Simulation summary

## Au (space group Fm-3m), uniaxial [111] strain of +1.5%, laterally clamped
r²SCAN+D4 results
DOS within ~0.2 eV of E$_{F}$: 0.272 states/eV per atom
avg. Fermi velocity v$_{F}$: 14.20 10⁵ m/s
direction-averaged Drude plasma frequency: 9.142 eV
Drude plasma frequency for light polarized in the basal plane: 9.163 eV
bare c-axis plasma frequency ω$_{p}$,c: 9.100 eV
ρ$_{0λ}$ averaged over transport directions: 8.486 10⁻¹⁶ Ω m²
experiment: unstrained Au (Fm-3m): plasma energy = 9.02 eV (Drude fit to measurements, epsilon infinity taken as 1), plasma energy = 9.03 eV (Drude fit by eye to infrared optical constants)

## ordered Hf$_{0.5}$ZrTi$_{0.5}$N (space group Amm2)
AM05 results
DOS within ~0.2 eV of E$_{F}$: 0.504 states/eV per atom

## ZrRuGa (space group P-62m)
DFT (LDA) results
DOS within ~0.2 eV of E$_{F}$: 0.326 states/eV per atom

## Ba2Zn4AlGaPb2 (space group Amm2)
r²SCAN+rVV10 results
remark: doubtful
DOS within ~0.2 eV of E$_{F}$: 0.361 states/eV per atom

## ordered MoSb$_{0.5}$P$_{0.5}$ (space group Pmn2$_{1}$)
hybrid DFT (HSE06) results
DOS within ~0.2 eV of E$_{F}$: 0.317 states/eV per atom

## Ni$_{2}$Te (space group Cmcm), ε$_{biax}$ = +1.5% in the (010) plane, all other strains zero
rVV10 results
DOS within ~0.2 eV of E$_{F}$: 1.263 states/eV per atom
strain-induced change in total energy: 3.044 meV/atom
⟨σ$_{∥}$⟩ (tension positive): 1.561 GPa

## ordered Hf$_{0.75}$Ti$_{0.25}$N (space group Pmm2)
hybrid DFT (HSE06) results
DOS within ~0.2 eV of E$_{F}$: 0.203 states/eV per atom

## ScTa$_{2}$Ru$_{3}$ (space group P4/mmm), in the unit cell of LaTa$_{2}$Ru$_{3}$
DFT (PBEsol) results
DOS within ~0.2 eV of E$_{F}$: 0.690 states/eV per atom
direction-averaged Drude plasma frequency: 3.826 eV
Drude plasma frequency for light polarized in the basal plane: 3.227 eV
bare c-axis plasma frequency ω$_{p}$,c: 4.807 eV
ρ$_{0λ}$ averaged over transport directions: 14.14 10⁻¹⁶ Ω m²
resistivity–mean free path product in the basal plane: 23.21 10⁻¹⁶ Ω m²

## Zr$_{2}$TiN (space group Immm)
HISS results
DOS within ~0.2 eV of E$_{F}$: 0.316 states/eV per atom
avg. Fermi velocity v$_{F}$: 5.082 10⁵ m/s

## Sc2Ir3Ga (space group R-3m)
hybrid DFT (HSE06) results
DOS within ~0.2 eV of E$_{F}$: 0.470 states/eV per atom

## Ca$_{2}$Pd$_{3}$Ga (space group R-3m)
DFT (LDA) results
DOS within ~0.2 eV of E$_{F}$: 0.390 states/eV per atom

## Cr$_{2}$Mn (space group Cmcm), ε$_{biax}$ = +1.6% in the (010) plane, all other strains zero
r²SCAN+rVV10 results
DOS within ~0.2 eV of E$_{F}$: 1.100 states/eV per atom
strain-induced change in total energy: 11.43 meV/atom
⟨σ$_{∥}$⟩ (tension positive): 9.942 GPa